{"formula": "Ag2MgCl2I2", "sg": "I4/mmm", "case": "at a pressure of 1.5 GPa", "xc": "GLLB-SC", "theoretical band gap [eV]": 2.7}
{"formula": "Cu6InSn", "sg": "P-6m2", "case": "in the Ag6InSn lattice", "xc": "LDA", "density of states within about 0.2 eV of the Fermi level [states/eV per atom]": 0.381}
{"formula": "Cs2AgAuTe2", "sg": "P-6m2", "xc": "WC", "bulk modulus [GPa]": 30}
{"formula": "Zr4C3P", "sg": "R-3m", "xc": "r2SCAN+SOC", "formation energy [eV/atom]": -1.2}
{"formula": "Ba3Sn2Ge2", "sg": "Immm", "xc": "PBEsol", "density of states within about 0.2 eV of the Fermi level [states/eV per atom]": 0.572}
{"formula": "TiPtAl2", "sg": "P4/mmm", "xc": "r2SCAN", "lattice constant a [Å]": 2.908, "lattice constant c [Å]": 7.201, "density [g/cm³]": 8.099, "mean distance to the nearest neighbour [Å]": 2.690}
{"formula": "MgZrAg", "sg": "P4/nmm", "xc": "EAM (force field)", "remark": "doubtful: it relaxed to a cell whose proportions differ from the given one's by over 8%", "bulk modulus [GPa]": 68}
{"formula": "LaSO", "sg": "Cmce", "case": "under +1.2% shear between [100] and [001]", "xc": "GW (G₀W₀@r2SCAN)", "theoretical smallest direct gap [eV]": 3.854}
{"formula": "Rh3Pt4", "sg": "Immm", "case": "-1.2% uniaxial strain parallel to [001]", "xc": "PET-MAD-S 1.6 (machine-learned potential)", "energy relative to the unstrained cell [meV/atom]": 1.680, "uniaxial stress, positive in tension [GPa]": -3.096}
{"formula": "FeNi4Cu3", "sg": "P4/mmm", "xc": "PBEsol", "density of states within about 0.2 eV of the Fermi level [states/eV per atom]": 0.968, "spin polarisation near the Fermi level [%]": -30.59, "largest spin moment on one atom [μB]": 2.531}
{"formula": "AgCd2GaS2Se2", "sg": "Cm", "xc": "r2SCAN+rVV10", "remark": "doubtful: it includes the strain energy of another functional's geometry", "formation energy [eV/atom]": -0.6}
{"formula": "zinc blende CdSe", "sg": "F-43m", "case": "biaxially strained by +1.6% in the (110) plane", "xc": "mBEEF", "hole mass (harmonic mean over directions) [m_e]": 0.281, "energy relative to the unstrained cell [meV/atom]": 3.067, "mean in-plane stress, positive in tension [GPa]": 1.293, "measured": "unstrained CdSe (P63mc): hole mass 0.6 m_e (density-of-states)"}
{"formula": "Nb3Au2", "sg": "I4/mmm", "case": "+3% uniaxial strain along [001]", "xc": "HSE06", "theoretical band gap [eV]": 0.0}
{"formula": "K2SrBe2F8", "sg": "R-3m", "xc": "PBEsol", "formation energy [eV/atom]": -3.3}
{"formula": "Rh5Zn4Al", "sg": "P4/mmm", "xc": "PET-OMAD-S (machine-learned potential)", "remark": "without LO-TO splitting", "highest zone-center phonon [cm-1]": 337}
{"formula": "B2AsBi", "sg": "R3m", "xc": "r2SCAN", "formation energy [eV/atom]": 0.5}
{"formula": "Ca3SbBrCl2", "sg": "P4/mmm", "xc": "HSE06", "volume [Å³/atom]": 31}
{"formula": "TiRuSi", "sg": "P-62m", "xc": "HSE06", "remark": "doubtful: it includes the strain energy of another functional's geometry", "formation energy [eV/atom]": -1.0}
{"formula": "InScGe2O7", "sg": "C2", "case": "ordered C2 structure with 100% unlike-atom pairs", "xc": "MACE-MPA-0 (machine-learned potential)", "volume [Å³/atom]": 13}
{"formula": "TaFeCo4", "sg": "F-43m", "xc": "PET-OMat-S (machine-learned potential)", "remark": "without LO-TO splitting", "highest zone-center phonon [cm-1]": 375}
{"formula": "PtPd2Zn6", "sg": "C2/m", "xc": "r2SCAN", "density of states within about 0.2 eV of the Fermi level [states/eV per atom]": 0.238}
{"formula": "Ca2TiO4", "sg": "I4/mmm", "xc": "PBEsol", "median energy of the optical transitions [eV]": 6.668}
{"formula": "rock salt CdO", "case": "(001) plane strained biaxially by +1.6%, remaining dimensions unchanged", "xc": "PBEsol", "density of states within about 0.2 eV of the Fermi level [states/eV per atom]": 0.231, "mean Fermi velocity [10⁵ m/s]": 2.291, "energy relative to the unstrained cell [meV/atom]": 6.100, "mean in-plane stress, positive in tension [GPa]": 4.628}
{"formula": "CO2 phase III", "case": "biaxially strained by +2.25% in the (010) plane", "xc": "HSE06+D3", "theoretical smallest direct gap [eV]": 8.750, "energy relative to the unstrained cell [meV/atom]": 0.025, "mean in-plane stress, positive in tension [GPa]": 0.267}
{"formula": "Mn2Ga3", "sg": "P-3m1", "case": "-3.6% biaxial strain in the (0001) plane, other dimensions held", "xc": "PBEsol", "density of states within about 0.2 eV of the Fermi level [states/eV per atom]": 0.580, "spin polarisation near the Fermi level [%]": 24.89, "largest spin moment on one atom [μB]": 1.538, "magnetocrystalline anisotropy (positive for an easy axis) [meV/atom]": 0.021, "magnetocrystalline anisotropy per volume (positive for an easy axis) [MJ/m³]": 0.257, "orbital moment of the most magnetic element [μB]": 0.021}
{"formula": "CdPb2ZnO4", "sg": "Imm2", "xc": "LDA", "remark": "doubtful", "hole mass (harmonic mean over directions) [m_e]": 1.388}
{"formula": "K2CN2", "sg": "C2/m", "xc": "HSE06", "lattice constant a [Å]": 5.793, "lattice constant b [Å]": 5.734, "lattice constant c [Å]": 5.828, "density [g/cm³]": 2.148, "mean distance to the nearest neighbour [Å]": 1.853, "β of the conventional cell [°]": 109.2, "measured": "a = 5.788, b = 5.703, c = 5.786 Å (powder X-ray diffraction, on the paper's own axes)"}
{"formula": "antifluorite K2O", "xc": "HSE06", "volume [Å³/atom]": 22, "measured": "volume 22.22 Å³/atom (diffraction)"}
{"formula": "LaNiAs2", "sg": "P4/nmm", "case": "+2% biaxial strain in the (001) plane, other dimensions held", "xc": "PET-MAD-S 1.6 (machine-learned potential)", "energy relative to the unstrained cell [meV/atom]": 7.722, "mean in-plane stress, positive in tension [GPa]": 2.888}
{"formula": "AlB2-type CrB2", "case": "(0001) plane strained biaxially by +3%, remaining dimensions unchanged", "xc": "HSE06", "theoretical band gap [eV]": 0.0, "measured": "unstrained CrB2 (P6/mmm): band gap 0 eV (a metal, no gap)"}
{"formula": "Zr2Fe2Ir4CoNi3Ga4", "sg": "Fmm2", "xc": "r2SCAN", "remark": "doubtful: it includes the strain energy of another functional's geometry", "formation energy [eV/atom]": -0.5}
{"formula": "NbZr2N", "sg": "Immm", "xc": "AM05", "density of states within about 0.2 eV of the Fermi level [states/eV per atom]": 0.696, "mean Fermi velocity [10⁵ m/s]": 2.628}